Calculated properties

crystal & space group & system & functional & remark & highest zone-center phonon frequency [cm⁻¹] & experiment \\
\hline
rocksalt manganese monotelluride & Fm-3m & - & DFT-LDA & not the ground state; without LO-TO splitting & 177 & MnTe (F-43m): highest zone-centre phonon 190 cm⁻¹ (film, 17 K, Raman scattering) \\
ordered CsSnCl1.5Br1.5 & P4mm & - & PET-OMAD-S+D3(BJ) (machine-learned potential) & without LO-TO splitting & 213 & - \\
ordered SnS0.5Se0.5 & - & two-dimensional crystal & PET-OMat-S (machine-learned potential) & without LO-TO splitting & 269 & - \\
Mo3TaS8 & P-6m2 & - & GFN1-xTB (tight binding) & doubtful: it relaxed to a cell whose proportions differ from the given one's by over 8%; without LO-TO splitting & 407 & - \\
NbAlC2 & P4/mmm & - & PET-OMat-S (machine-learned potential) & without LO-TO splitting & 603 & - \\
hcp copper & - & - & GFN1-xTB (tight binding) & without LO-TO splitting & 149 & - \\
ordered Mg0.75Zn0.25O & Pm-3m & at 10 GPa & DFT-LDA & without LO-TO splitting & 571 & - \\
MnFe2Ni2 & P4/mmm & - & PET-OMat-S (machine-learned potential) & without LO-TO splitting & 273 & - \\
gadolinium scandium oxide & P3m1 & - & SevenNet-0 (machine-learned potential) & without LO-TO splitting & 560 & GdScO3 (Pnma): highest zone-centre phonon 669 cm⁻¹ (single crystal, polarized Raman scattering at room temperature) \\
YPd2Si2 & I4/mmm & - & GGA-PBEsol & without LO-TO splitting & 453 & - \\
B2 TiRu & Pm-3m & -2.4% biaxial strain in the (001) plane, other dimensions held & GGA-PBE & without LO-TO splitting & 246 & - \\
TiFe3Ge8 & C222 & - & SevenNet-0 (machine-learned potential) & without LO-TO splitting & 223 & - \\
naquite (iron monosilicide) & - & - & r²SCAN & without LO-TO splitting & 486 & highest zone-centre phonon 436 cm⁻¹ (cubic B20, Raman scattering) \\
ordered WSe0.5Te1.5 & P3m1 & +3.6% biaxial strain in the (0001) plane & rVV10 & without LO-TO splitting & 246 & - \\
GeHf2N4 & Pm & - & PET-OMat-S (machine-learned potential) & without LO-TO splitting & 854 & - \\
NbW5 & Cmmm & - & PET-OMAD-S (machine-learned potential) & without LO-TO splitting & 248 & - \\
trilithium bismuthide & P63/mmc & - & GGA-PBEsol & without LO-TO splitting & 405 & - \\
cubic perovskite barium titanium oxide & - & - & GGA-PBEsol & without LO-TO splitting & 464 & BaTiO3 (P4mm): highest zone-centre phonon 519 cm⁻¹ (polycrystal, Raman) \\
wurtzite carborundum & - & +1.2% biaxial strain in the (10-10) plane & GGA-PBEsol & without LO-TO splitting & 802 & unstrained SiC (3-layer polytype, F-43m): highest zone-centre phonon 795 cm⁻¹ (Raman) \\
ordered KAgSe0.5Te0.5 & P4mm & +1.6% uniaxial strain along [001] & GGA-PBE & without LO-TO splitting & 131 & - \\
Ga5ScN6 & R3 & - & GFN1-xTB (tight binding) & without LO-TO splitting & 522 & - \\
ordered Zr0.5Hf0.5N & P4/mmm & - & r²SCAN & without LO-TO splitting & 521 & - \\
K2GeF6 & P-3m1 & -0.5% uniaxial strain along [0001] & GGA-PBEsol & without LO-TO splitting & 582 & unstrained K2GeF6 (P-3m1): highest zone-centre phonon 630 cm⁻¹ (powder, Raman) \\
PtInTl & F-43m & - & PET-OMAD-S (machine-learned potential) & without LO-TO splitting & 126 & - \\